DFT results

crystal	space group	method	remark	volume [Å³/atom]	experiment
AuPd<sub>2</sub>Fe	P4/mmm	r2SCAN	doubtful: it relaxed to a cell whose proportions differ from the given one's by over 8%	15	-
PS<sub>2</sub>	P-3m1	vdW-DF3-opt1	-	18	-
AgAu<sub>5</sub>Sb	P4/mmm	PET-MAD-S 1.6 (machine-learned potential)	-	20	-
Ni<sub>2</sub>Co<sub>2</sub>W<sub>3</sub>NbGe<sub>4</sub>	Pm	PBEsol	-	13	-
Mn<sub>3</sub>NbTiHf	I4/mmm	PBEsol	-	14	-
Sr2SbAsO6	C2/m	r2SCAN	-	13	-
Al<sub>3</sub>InN<sub>2</sub>As<sub>2</sub>	P3m1	PBEsol	-	17	-
Ir<sub>3</sub>TaSi<sub>2</sub>	P4/mmm	PBEsol	-	14	-
BaHAt	P4/nmm	PBEsol	-	29	-
Au<sub>3</sub>KCs<sub>2</sub>C<sub>6</sub>	C2/m	GAM	-	29	-
CaAgAu3P2	Amm2	r2SCAN	-	19	-
Pt2STe3	C2/m	r²SCAN+D3(BJ)	-	26	-
Fe<sub>4</sub>ScP<sub>2</sub>	P4<sub>2</sub>/mnm	PBEsol	-	12	-
ZrRuIn	Cmcm	r2SCAN	-	19	-
Sc<sub>2</sub>PSe	Pmmn	PBEsol	-	19	-
Zr<sub>4</sub>C<sub>2</sub>NO	Cmmm	BEEF-vdW	-	13	-
Pb2Sn8SeSTe8	Cmmm	MACE-MPA-0 (machine-learned potential)	-	32	-
K4ZnP2	R-3m	PBEsol	-	33	volume = 34.53 Å³/atom (diffraction)
CuAg<sub>2</sub>	Fmmm	PBEsol	-	15	-
Zr<sub>6</sub>C<sub>2</sub>N	P4<sub>2</sub>/mnm	r2SCAN	-	17	-
Ir2ZnGa	P4/mmm	PBEsol	-	14	-
CrLiSe<sub>2</sub>	P-3m1	PBEsol	-	18	-
Pu2Pt	Pnma	PBEsol	-	23	-
NpYH<sub>4</sub>	P4/mmm	HSE06	doubtful: the cells may be in different spin or electronic states, so their differences needn't come from the stated change	12	-